compound & space group & case & method & remark & result & measured \\
\hline
Pb2CuTeO6 & I4/m, #87 & - & LDA & - & highest spin moment of any atom 0.000 μ_B & - \\
Fe6CoPt & P4/mmm, #123 & -2% uniaxial strain along [110] & PBE & - & computed energy band gap 0.00 eV & - \\
Na3OI & Pm-3m & +2.4% biaxial strain in the (001) plane, other dimensions held & PBE & - & strain energy per atom 4.705 meV atom⁻¹; mean in-plane stress σ∥ (positive = tensile) 1.466 GPa & - \\
B2 AuZn & Pm-3m, #221 & - & PBE & - & atomic volume 16.1 Å³ per atom & volume 15.58 Å³/atom (diffraction) \\
CaGaGeH & P3m1, #156 & -1% biaxial strain in the (0001) plane & LDA & doubtful: the gap is so narrow that the bands may be inverted & reciprocal of the direction-averaged inverse hole effective mass 0.245 m_0 & - \\
ScBiFe2O6 & R3, #146 & spins ferromagnetic & PBE & - & highest spin moment of any atom 3.689 μ_B & - \\
NbP (niobium phosphide) & I4_1md, #109 & +0.5% biaxial strain in the (001) plane & r2SCAN & - & strain energy per atom 1.017 meV atom⁻¹; mean in-plane stress σ∥ (positive = tensile) 1.982 GPa & - \\
Ti (titanium) & Fm-3m, #225 & - & r2SCAN & - & electronic density of states near the Fermi level (within about 0.2 eV) 1.560 states/eV per atom; mean magnitude of the group velocity on the Fermi surface 3.497 10⁵ m/s; shear modulus (VRH average) 39.87 GPa; Young's modulus E in the Hill approximation 106.9 GPa; elastic tensor component C11 137.0 GPa; elastic tensor component C12 99.05 GPa & Ti (P63/mmc): shear modulus 44.8 GPa (polycrystal, annealed), Young's modulus 103 GPa (in compression) \\
GeSi7 & R3m & - & PBEsol & - & lattice parameter a 3.861 angstrom; unit cell dimension c 37.79 angstrom; density ρ 2.749 g/cm^3; mean nearest-neighbor separation 2.355 angstrom; minimum distance from Si to its nearest neighbors 2.346 angstrom; first-shell Si bond distance (max.) 2.399 angstrom & - \\
corundum vanadium sesquioxide & R-3c, #167 & +3% shear strain between [11-20] and [1-100] & PBEsol & - & highest spin moment of any atom 1.016 μ_B; strain energy per atom 2.680 meV atom⁻¹; τ_shear 3.012 GPa & unstrained V2O3 (R-3c): ordered moment 1.2 μB (for V) \\
Cu4In3GaO8 & P2/m, #10 & +2% uniaxial strain along [100] & PBEsol & - & atomic volume 13.1 Å³ per atom & - \\
Al3B3N4As2 & P3m1 & on the lattice of Al3B3N4P2 & LDA & - & electronic density of states near the Fermi level (within about 0.4 eV) 0.123 states/eV per atom & - \\
ordered Sc0.8In0.2N & I4/m, #87 & - & r2SCAN & - & atomic volume 11.7 Å³ per atom & - \\
LiCl (lithium chloride) & P6_3mc, #186 & at 3 GPa & r2SCAN & - & computed minimum direct band gap 6.977 eV & LiCl (Fm-3m) at ambient pressure: band gap 9.4 eV \\
LiGaSiO4 & C2/m, #12 & - & LDA & - & computed minimum direct band gap 3.496 eV & - \\
Ni2In3 & P-3m1, #164 & -1% biaxial strain in the (0001) plane & PBE & - & lattice parameter a 4.387 angstrom; unit cell dimension c 5.402 angstrom; density ρ 8.517 g/cm^3; mean nearest-neighbor separation 2.658 angstrom; minimum distance from Ni to its nearest neighbors 2.646 angstrom; first-shell Ni bond distance (max.) 2.960 angstrom & unstrained Ni2In3 (δ', D5_13, P-3m1): a = 4.387, c = 5.295 Å \\
RbAuC2N2 & R-3, #148 & +0.8% biaxial strain in the (0001) plane & revPBE & - & atomic volume 29.6 Å³ per atom & unstrained RbAuC2N2 (C2/c): volume 22.07 Å³/atom (diffraction) \\
BaYCu2O5 & P4/mmm, #123 & - & PBEsol & - & electronic density of states near the Fermi level (within about 0.2 eV) 0.479 states/eV per atom & - \\
Zn2ZrGeO6 & R3, #146 & - & PBEsol & - & effective mass of electrons 0.34 m_0 & - \\
Cs4PbCTe & R3m & - & PBEsol+D3(BJ) & doubtful: it includes the strain energy of another functional's geometry & formation enthalpy 0.16 eV atom⁻¹ & - \\
Sc2AlGaN4 & P-1, #2 & P-1 order with 80% unlike pairs & r²SCAN+rVV10 & doubtful: it includes the strain energy of another functional's geometry & formation enthalpy -1.51 eV atom⁻¹ & - \\
FeCoNi & Imm2, #44 & -1% uniaxial strain along [100] & PBEsol & - & net spin moment 1.57 μB/atom & unstrained Fe0.3333Co0.3333Ni0.3333 (alloy, Fm-3m): saturation moment per atom 1.7 μB (5 K, SQUID magnetometry) \\
SiSe2 (silicon diselenide) & I-42d, #122 & - & PET-OMat-S (machine-learned potential) & doubtful: it includes the strain energy of another functional's geometry & E − E(Ibam) 12.27 meV atom⁻¹ & - \\
NiPtCuAl & F-43m & - & PBEsol & - & electronic density of states near the Fermi level (within about 0.2 eV) 0.485 states/eV per atom; mean magnitude of the group velocity on the Fermi surface 6.540 10⁵ m/s & - \\
Pb2MoO5 & C2/m & - & PBE & - & formation enthalpy -1.67 eV atom⁻¹ & formation enthalpy -1274 kJ/mol, or -1.651 eV/atom (298.15 K, solution calorimetry) \\
Sr2TiNbO6 & P4/mmm, #123 & - & rev-vdW-DF2 & - & electronic density of states near the Fermi level (within about 0.2 eV) 0.201 states/eV per atom & - \\
Ru7Ni3 & Amm2, #38 & -0.8% biaxial strain in the (100) plane & PBEsol & - & electronic density of states near the Fermi level (within about 0.2 eV) 1.131 states/eV per atom & - \\
double perovskite Ca2TiSiO6 & - & +1.5% biaxial strain in the (001) plane & r2SCAN & - & atomic volume 10.4 Å³ per atom & unstrained Ca2TiSiO6 (Fm-3m): volume 10.17 Å³/atom (diffraction) \\
TaNbO5 & Pm & -2% biaxial strain in the (001) plane & r2SCAN & - & effective mass of electrons 0.77 m_0 & - \\
La2PbGeO6 & P4/mmm & - & PBEsol & doubtful & electronic density of states near the Fermi level (within about 0.2 eV) 0.533 states/eV per atom & - \\
FeAlO3 & R32 & - & rigid-ion Morse (force field) & not the ground state & shear modulus (VRH average) 126.8 GPa; Young's modulus E in the Hill approximation 325.9 GPa; elastic tensor component C11 437.0 GPa; elastic tensor component C12 177.2 GPa; elastic tensor component C13 157.6 GPa; elastic tensor component C33 421.1 GPa & - \\
Ga6AlP7 & R3m & +1% uniaxial strain along [11-20] & PBE & - & atomic volume 21.0 Å³ per atom & - \\